Simulation summary

Within r2SCAN, Zr4Ta2N3 (space group P4mm, tetragonal) is found to have a volume of 14.7 Å³ per atom.
Rb2CoS2 (space group Ibam, orthorhombic) was studied in PBE, where its volume equals 28.6 Å³ per atom.
Within r2SCAN, Tl4GeS4 (space group Cc) is found to have a volume of 28.7 Å³ per atom. In the lab, it shows a volume of 27.51 Å³/atom (diffraction).
CeIr5 (space group F-43m) was studied in r2SCAN, where its volume equals 16.8 Å³ per atom. Experimentally, CeIr5 (P6/mmm) has a volume of 17.43 Å³/atom (diffraction).
Within PBE, Na5AlO4 (space group C2/c) is found to have a volume of 13.8 Å³ per atom. Experiment gives Na5AlO4 (Pbca) a volume of 13.29 Å³/atom (diffraction).
BaHgCdSb2 (space group Pnma, orthorhombic) was studied in r2SCAN, where its volume equals 32.0 Å³ per atom.
Within r2SCAN, LuCd2 (space group P6/mmm, hexagonal) is found to have a volume of 23.1 Å³ per atom.
NaMoS2 (space group P-1) was studied in r2SCAN, where its volume equals 17.4 Å³ per atom.